Computed values

| Compound | Symmetry | System | expt. | Method | Remark | Result |
|---|---|---|---|---|---|---|
| Ag₅In₄ | P1̄, triclinic | (001) surface, 8.8 Å thin film | - | r²SCAN+D3(BJ) | - | surface energy per unit area 0.98 J m-2 |
| NbNi₃ | P6₃/mmc, hexagonal | - | NbNi3 (Pmmn): volume 12.44 Å³/atom (diffraction) | DFT (r2SCAN) | - | volume per atom 12.0 Å³ per atom |
| LaYBi2 | R-3m | (11-20) surface, 11.3 Å film | - | DFT (r2SCAN) | - | ⟨dNN⟩ 3.154 angstrom; distance between the top and bottom atomic planes of the slab 9.477 angstrom; minimum atomic pair distance r_min 3.029 angstrom |
| VZn2Ga | P4/mmm | - | - | DFT (PBEsol) | - | volume per atom 13.5 Å³ per atom |
| In2AlN2As | Imm2 | (100) surface, 5.5 Å film | - | rev-vdW-DF2 | - | conduction band minimum below the vacuum level 4.80 eV |
| kesterite Cu₂ZnGeTe₄ | - | Co_Cu defect (site 2 of 2), on 1 of 10 sublattice sites | - | r²SCAN+rVV10 | doubtful: the moment doesn't fit the electron count, so bands are partly filled on this k-mesh | calculated energy gap between occupied and unoccupied states 0.000 eV |
| stannite-type Cu₂CdSnTe₄ | - | - | - | PBE0-1/3 | - | calculated energy gap between occupied and unoccupied states 1.812 eV |
| ZrPdSi | P6̄2m, hexagonal | - | - | PET-OMat-S (machine-learned potential) | without LO-TO splitting | top zone-centre optical mode 345 cm-1 |
| Mg₂LaSi₂ | I4/mmm, tetragonal | As_Si defect, dopant: As, 6.25% | - | vdW-DF | - | density of states N(E) averaged over approximately EF ± 0.4 eV 0.415 states/eV per atom |
| Ca₄LuB₃O₁₀ | Cm, monoclinic | Va_B× defect (site 2 of 2), 36 atoms per supercell, pure elements as reference | - | DFT (r2SCAN) | - | defect formation energy 9.36 eV |
| V₁₄MoIr | P4/mmm, tetragonal | Va_V× defect (site 5 of 5), 32 atoms per supercell, pure elements as reference | - | SevenNet-l3i5 (machine-learned potential) | - | defect formation energy 2.21 eV |
| Zr3Ti3Sn2Si | P-62m | Hf substituting for Zr, 1 in 9 | - | SevenNet-0 (machine-learned potential) | - | substitution energy E_sub 0.18 eV |
| MgTe | R3̄m, rhombohedral | freestanding sheet, 1L nanosheet | - | r²SCAN+D4 | - | ionisation energy 6.26 eV |
| ScNi2Sb | P63/mmc | (10-10) surface, 7.2 Å film | - | DFT (r2SCAN) | - | ⟨dNN⟩ 2.457 angstrom; distance between the top and bottom atomic planes of the slab 5.547 angstrom; minimum atomic pair distance r_min 2.331 angstrom |
| Zr₃IrGa₅ | P31m, trigonal | - | - | DFT (r2SCAN) | - | density of states N(E) averaged over approximately EF ± 0.4 eV 0.405 states/eV per atom |
| InAl₅PAs₅ | Cm, monoclinic | - | - | PBE0@PBE | - | calculated band gap Eg 2.75 eV |
| Ca₄AuAgN₂ | Amm2, orthorhombic | (010) surface, 8.8 Å thin film | - | r²SCAN+D3(BJ)-ATM | - | calculated band gap Eg 0.00 eV |
| InGa2AlAs4 | Pmm2 | neutral As vacancy (next to 2 Al and 2 In), 32-atom cell | - | DFT (PBEsol) | doubtful: the moment doesn't fit the electron count, so bands are partly filled on this k-mesh | total spin moment per cell 0.704 μB; maximum local spin moment 0.069 μB |
| HfTiGe | P4/nmm | neutral O interstitial, 24-atom cell, from the pure elements | - | SevenNet-0 (machine-learned potential) | - | defect formation energy -3.92 eV |
| BaSrCdPBi | Cmc2₁, orthorhombic | (100) surface, 6.9 Å thin film | - | hybrid DFT (HSE06) | - | ionisation energy 3.69 eV |
| Hf₂Au₃ | I4/mmm, tetragonal | (110) surface, 9.8 Å thin film | - | GAM | - | vacuum work function 4.31 eV |
| TaNb₂Mo₂Si₁₀ | Fmmm, orthorhombic | Va_Mo× defect, 45 atoms per supercell, pure elements as reference | - | PET-OMat-S (machine-learned potential) | - | defect formation energy 4.67 eV |
| Fe₂Pd₈Al | C2/m, monoclinic | (100) surface, 6.6 Å thin film | - | PBEsol+SOC | - | density of states N(E) averaged over approximately EF ± 0.2 eV 0.738 states/eV per atom; maximum local spin moment 3.310 μB; maximum absolute m_orb over all atomic sites 0.089 μB |
| ZrSSe | P3m1, trigonal | Cl_Se defect (site 5 of 5), on 1 of 15 sublattice sites | - | PET-OMat-S+D3(BJ) (machine-learned potential) | - | substitution energy E_sub -1.13 eV |
| Zr₂WTi₂C₅ | R3̄m, rhombohedral | P_C defect (next to 6 Ti), on 1 of 20 sublattice sites | - | DFT (PBEsol) | - | density of states N(E) averaged over approximately EF ± 0.4 eV 0.266 states/eV per atom |
| RhZnSb | F4̄3m, cubic | - | - | rev-vdW-DF2 | - | density of states N(E) averaged over approximately EF ± 0.4 eV 0.560 states/eV per atom |
| Sr₈MgIn₂ | Immm, orthorhombic | (001) surface, 16.1 Å thin film | - | optB88-vdW | - | vacuum work function 2.96 eV |
| FeIr₂Pt | I4̄m2, tetragonal | (100) surface, 3.8 Å thin film | - | HISS | doubtful | vacuum work function 5.03 eV |
| Ta₂Ge | I4/mcm, tetragonal | Sn_Ge defect, dopant: Sn, 25% | - | DFT (r2SCAN) | - | length of lattice vector a 6.255 angstrom; lattice parameter c 5.341 angstrom; average distance from the impurity site to the 10 nearest atoms 2.766 angstrom; relative change in mean atomic volume 4.072 % |
| Hf₃PtSe₈ | C2/m, monoclinic | freestanding sheet, 2 monolayers | - | HISS | - | conduction band minimum below the vacuum level 4.65 eV |
| Ra₂MgF₆ | I4/mmm, tetragonal | Va_F× defect (2-fold site), 45 atoms per supercell, pure elements as reference | - | BEEF-vdW | doubtful: it includes the strain energy of another functional's geometry | defect formation energy 6.82 eV |
| RhPt | P4/nmm, tetragonal | (001) surface, 7.7 Å thin film | - | r²SCAN+SOC | doubtful: it includes the strain energy of another functional's geometry | surface energy per unit area 1.83 J m-2 |